DFT results

Calculations on the neutral tin vacancy (V_Sn) (site 4 of 4) in ZrSn4S2Se8 [P3m1] (45-atom cell, from the pure elements) with MACE-MPA-0+D3(BJ) (machine-learned potential) yield an energy of formation of 4.07 eV.

With DFT (PBEsol), we obtain for the (10-10) beta-polonium surface (12.4 Å film) (remark: doubtful) a vacuum work function of 4.19 eV.

With r²SCAN+SOC, we obtain for the (100) SrScSn surface [P4/nmm] (11.9 Å film) a vacuum work function of 3.28 eV.

Calculations on chlorine at the silicon position (Cl_Si) in hexagonal chromium disilicide (1 in 18) with DFT (r2SCAN) yield an energy of substitution of 4.54 eV.

Calculations on a nanosheet of Te2As2Se [R-3m] (3 layers) with HSE06+D3 yield an IP of 4.98 eV.

With PBEsol+DMFT, we obtain for RhWO5 [Pmma] a maximum dynamically screened moment of a d shell in the paramagnetic state of 0.153 μB, a largest unscreened (instantaneous) d-shell local moment of 1.294 μB and a ratio of the quasiparticle effective mass to the band mass of 1.124.

With r²SCAN+D3(BJ), we obtain for the (010) Hf2Se3 surface [P2_1/m] (7.3 Å film) a computed bandgap of 0.00 eV.

Calculations on beryllium at the platinum position (Be_Pt) (site 3 of 3) in tetragonal Pt3Al [P4/mbm] (1 in 24) with HISS (remark: doubtful: this method may have relaxed the cell to another structure than the given one) yield a density of states within about 0.4 eV of the Fermi energy of 0.324 states/eV per atom.

Calculations on K2TiFeO6 [P4mm] with HISS yield a maximum site-projected spin moment of 2.753 μB.

With PET-OMat-S (machine-learned potential), we obtain for the neutral silicon vacancy (V_Si) (site 3 of 9) in Ge7Si9 [Cm] (48-atom cell, Si-rich) an energy of formation of 2.90 eV.

With r²SCAN-L, we obtain for Hf5W [Cmmm] a mean atomic volume of 21.2 Å^3/atom.

Calculations on FeCoNi5Pt [Immm] with HISS (remark: doubtful: the cell isn't fully relaxed) yield a density of states within about 0.4 eV of the Fermi energy of 0.283 states/eV per atom, a spin polarization P close to the Fermi level of -37.11 %, a maximum site-projected spin moment of 3.340 μB and an energy of mixing ΔE_mix (reference states: FeCoPt6 and FeCoNi6, both in space group Fm-3m) of -130.5 meV atom⁻¹.

Calculations on a nanosheet of 6H-plumbous iodide (2 layers) with rev-vdW-DF2 yield a computed minimum direct band gap of 2.408 eV. Measurements on PbI2 (R-3m) find a band gap of 2.98 eV (film, 1 layer, scanning tunnelling spectroscopy).

Calculations on a neutral platinum-on-gold antisite (Pt_Au) in Pt6AuIn [P4/mmm] (32-atom cell) with mBEEF yield a density of states within about 0.4 eV of the Fermi energy of 0.882 states/eV per atom.

Calculations on the (100) Ta2VRu5 surface [Pbam] (13.3 Å film) with optB88-vdW yield a density of states within about 0.2 eV of the Fermi energy of 0.699 states/eV per atom.

Calculations on the (001) CsAlSe2 surface [C2/c] (11.1 Å film) with PBEsol+D3 yield an E_vac − E_CBM of 2.29 eV.